Calculations on IrB (F-43m) with HSEsol (remark: without LO-TO splitting) yield an ω_max(Γ) of 639 cm⁻¹. Calculations on NaGdFe2Ti4O12 (P42mc) with r2SCAN+U (remark: without LO-TO splitting) yield an ω_max(Γ) of 792 cm⁻¹. Calculations on CuBe₂AlO₄ (#164) with r2SCAN+U (remark: without LO-TO splitting) yield an ω_max(Γ) of 1003 cm⁻¹. Calculations on Ti₂Sn₃O₁₀ (#35) with hybrid DFT (HSE06) (remark: without LO-TO splitting) yield an ω_max(Γ) of 795 cm⁻¹. With DFT (r2SCAN), we obtain for beta′-MoO₃ (remark: without LO-TO splitting) an ω_max(Γ) of 1028 cm⁻¹. Experiment gives MoO3 (α, orthorhombic, Pnma) a highest zone-centre phonon of 995 cm⁻¹ (powder, Raman-active modes only, Raman scattering). Calculations on BeS2 (P-421m) with hybrid DFT (HSE06) (remark: without LO-TO splitting) yield an ω_max(Γ) of 626 cm⁻¹. With hybrid DFT (HSE06), we obtain for BiNb₃O₉ (#7) (remark: without LO-TO splitting) an ω_max(Γ) of 958 cm⁻¹. Calculations on PbTa₂O₆ (#166) with r2SCANh (remark: without LO-TO splitting) yield an ω_max(Γ) of 946 cm⁻¹. With hybrid DFT (HSE06), we obtain for In₅Ta₅O₄(CN₂)F₂₀ (#8) (remark: without LO-TO splitting) an ω_max(Γ) of 2230 cm⁻¹. Calculations on Be₂PN₃ (#36) with DFT (r2SCAN) (remark: without LO-TO splitting) yield an ω_max(Γ) of 1026 cm⁻¹. Calculations on InGeSiAs (Pmn21) with r2SCAN+rVV10 (remark: without LO-TO splitting) yield an ω_max(Γ) of 398 cm⁻¹. With hybrid DFT (HSE06), we obtain for Na3Li3Lu4O9 (P21/m) (remark: without LO-TO splitting) an ω_max(Γ) of 768 cm⁻¹. With DFT (r2SCAN), we obtain for LiAl₄O₅(OH)₃ (#8) (remark: without LO-TO splitting) an ω_max(Γ) of 2773 cm⁻¹. With DFT (r2SCAN), we obtain for TlPb₂InSe₄ (#65) (remark: without LO-TO splitting) an ω_max(Γ) of 157 cm⁻¹. With DFT (r2SCAN), we obtain for LaWB₄ (#55) (remark: without LO-TO splitting) an ω_max(Γ) of 849 cm⁻¹. Calculations on CsRb₂Hf₃Ge₃TaO₁₆ (#8) with r2SCANh (remark: without LO-TO splitting) yield an ω_max(Γ) of 893 cm⁻¹. Calculations on LaAlN₂ (#152) with DFT (r2SCAN) (remark: without LO-TO splitting) yield an ω_max(Γ) of 828 cm⁻¹. With r2SCANh, we obtain for BaTaNbO6 (P-1) (remark: without LO-TO splitting) an ω_max(Γ) of 792 cm⁻¹. Calculations on brannerite-type ZnV₂O₆ (#12) with r2SCAN+U (remark: without LO-TO splitting) yield an ω_max(Γ) of 947 cm⁻¹. As measured, it has a highest zone-centre phonon of 914 cm⁻¹ (powder, Raman). Calculations on AgAuI₂ (#15) with HSEsol (remark: without LO-TO splitting) yield an ω_max(Γ) of 205 cm⁻¹. With r2SCAN+U, we obtain for GdTiMoO₆ (#26) (remark: without LO-TO splitting) an ω_max(Γ) of 868 cm⁻¹. Calculations on Ca₂GaAlO₅ (#46) with DFT (r2SCAN) (remark: without LO-TO splitting) yield an ω_max(Γ) of 770 cm⁻¹. Calculations on Pb₄Zr₃GeO₁₂ (#160) with hybrid DFT (HSE06) (remark: without LO-TO splitting) yield an ω_max(Γ) of 822 cm⁻¹. With DFT (r2SCAN), we obtain for AlSnF5 (P212121) (remark: without LO-TO splitting) an ω_max(Γ) of 722 cm⁻¹. Calculations on Na10Cu5Ti4GeO20 (C2/m) with r2SCAN+U (remark: without LO-TO splitting) yield an ω_max(Γ) of 650 cm⁻¹. With r2SCANh, we obtain for Pb₃Mo₂O₉ (#166) (remark: without LO-TO splitting) an ω_max(Γ) of 861 cm⁻¹. With DFT (r2SCAN), we obtain for CaGeN₂ (#122) (remark: without LO-TO splitting) an ω_max(Γ) of 774 cm⁻¹. Calculations on HfSiO4 (I41/amd) with DFT (r2SCAN) (remark: without LO-TO splitting) yield an ω_max(Γ) of 1026 cm⁻¹. Experimentally, it has a highest zone-centre phonon of 1018 cm⁻¹ (Raman spectroscopy). Calculations on Lu₂W₂O₉ (#64) with r2SCANh (remark: without LO-TO splitting) yield an ω_max(Γ) of 1018 cm⁻¹. Calculations on ordered In₀.₄Al₀.₆As (#119) with r2SCANh (remark: without LO-TO splitting) yield an ω_max(Γ) of 380 cm⁻¹. Calculations on NaCa2BiTi4O12 (Pm) with r2SCANh (remark: without LO-TO splitting) yield an ω_max(Γ) of 856 cm⁻¹. With PBE0, we obtain for NaAlSi₆O(CN₂)₄N₆ (#1) (remark: without LO-TO splitting) an ω_max(Γ) of 2483 cm⁻¹.